Calculated properties

| formula | symmetry | case | method | calculated direct gap Eg,dir [eV] | measured |
|---|---|---|---|---|---|
| HfTiO4 | P-4m2 | at 20 GPa | GW (G0W0 from PBE) | 4.117 | - |
| Na2 Nb1 O6 Ta1 | P4mm | - | B3LYP | 4.127 | - |
| Hg1 Mg1 O4 Zn2 | P3m1 | strained +6.75% in shear between [0001] and [1-100] | r2SCAN0 | 1.960 | - |
| cubic Sr2ZnMoO6 | - | - | PBE | 2.323 | - |
| Ga1 O3 Sc1 | C2/m | - | PBE | 4.104 | - |
| Ca1 Mg2 Sb2 | P-3m1 | +1.5% biaxial strain parallel to (0001) | PBEsol | 1.060 | - |
| ordered Si0.5Ge0.5 | C2/m | - | PBE0@PBE | 1.806 | - |
| Al1 O6 Sc3 | Cm | - | revPBE | 3.833 | - |
| hafnium germanate | Cmmm | (010) biaxial strain, ε∥ = -2.4%, ε⊥ = 0 | PBEsol | 1.905 | - |
| AlBN2 | Amm2 | - | HSE03 | 3.750 | - |
| ordered LiCl0.8Br0.2 | I4/mmm | under 4 GPa pressure | HSE03 | 7.230 | - |
| sulvanite Cu3NbS4 | P-43m | - | HSE03 | 2.948 | - |
| ScInAl2N4 | Pm | - | GW (G0W0 from PBE) | 3.271 | - |
| alpha-silicon nitride | - | -0.75% biaxial strain parallel to (0001) | HSE06 | 6.309 | unstrained Si3N4 (P31c): optical gap = 5.6 eV (powder, diffuse reflectance edge) |
| SrCa3F8 | Pm-3m | +2% uniaxial strain along [111] | HSE06@PBE | 9.271 | - |
| Al1 As3 Ga1 In1 | P3m1 | - | r2SCAN+D3(BJ) | 0.693 | - |
| H1 I2 K3 | P4/mmm | - | PBE+D3 | 3.563 | - |
| Ge1 N4 Si2 | Pm | -2% [001] uniaxial strain | HSE06@PBE | 5.010 | - |
| Ba2CaB2O6 | C2/m | -1% biaxial strain in the (001) plane | HSEsol | 5.745 | - |
| Al7 As2 N2 P3 | Cm | under 1.5 GPa pressure | HSE06@PBE | 1.657 | - |
| GeSi2O6 | C2 | -1.6% uniaxial strain along [001] | PW91 | 4.444 | - |
| ordered In0.125Ga0.875Se | P3m1 | strained +2.4% in shear between [1-100] and [0001] | r2SCAN+rVV10 | 1.221 | - |
| ordered Ge0.25Si0.75 | C2/m | +0.75% [100] uniaxial strain | r2SCAN+rVV10 | 0.991 | - |
| Cd1 Ge1 H2 O4 | Pm | -2% biaxial strain parallel to (001) | HSE06@PBE | 3.273 | - |